Calculated properties

Calculations on Pb₆S₃SeTe₂ [P3m1] with PET-OMat-S (machine-learned potential) (remark: doubtful: it relaxed to a cell whose proportions differ from the given one's by over 8%) yield a volume per atom of 38.5 Å3/atom.

Experiment gives unstrained ZnS (P63mc) a volume of 19.81 Å³/atom (diffraction). With rev-vdW-DF2, we obtain for wurtzite zinc sulphide (+1.5% uniaxial strain along [0001]) a volume per atom of 20.2 Å3/atom.

With DFT (PBE), we obtain for TiSiO4 [F-43m] (+1.5% biaxial strain in the (001) plane) a volume per atom of 21.1 Å3/atom.

Calculations on La₄FeCo₃Si₄ [I4̄2m] with DFT (PBEsol) yield a volume per atom of 19.1 Å3/atom.

With rVV10, we obtain for InBP₂ [P3̄m1] a volume per atom of 18.2 Å3/atom.

With GFN1-xTB (tight binding), we obtain for GaAlP₂ [P4̄m2] a volume per atom of 21.9 Å3/atom.

Calculations on Hf₄SnGeSi₂O₁₆ [P4̄m2] (+1.6% uniaxial strain along [001]) with MACE-MPA-0 (machine-learned potential) yield a volume per atom of 11.9 Å3/atom.

With MACE-MPA-0+D3(BJ) (machine-learned potential), we obtain for NaTaSO₂ [P4/mmm] (-1% biaxial strain in the (110) plane) a volume per atom of 15.3 Å3/atom.

With optB88-vdW, we obtain for CdZnTe2 [P-3m1] a volume per atom of 30.7 Å3/atom.

With DFT (PBEsol), we obtain for MnFeNi₆ [P4/mmm] a volume per atom of 10.7 Å3/atom.

Calculations on CaPt2Al9 [P6/mmm] (+2% biaxial strain in the (0001) plane) with DFT (PBE) yield a volume per atom of 19.3 Å3/atom.

Calculations on SrPbHf2O6 [Pmm2] with DFT (PBEsol) yield a volume per atom of 14.1 Å3/atom.

Calculations on Sr₂GaSbO₆ [P4/mmm] with r2SCAN meta-GGA yield a volume per atom of 12.4 Å3/atom.

With DFT (PBE), we obtain for NiAgIn3 [P3m1] (-0.5% biaxial strain in the (10-10) plane) a volume per atom of 20.6 Å3/atom.

Experimentally, ZrTiSe4 (P2/m) has a volume of 23.13 Å³/atom (diffraction). With DFT-LDA, we obtain for ZrTiSe₄ [Pmmn] (remark: doubtful: it relaxed to a cell whose proportions differ from the given one's by over 8%) a volume per atom of 23.5 Å3/atom.

Calculations on Mg₂Hg₃Te₅ [Imm2] with DFT (PBEsol) yield a volume per atom of 34.1 Å3/atom.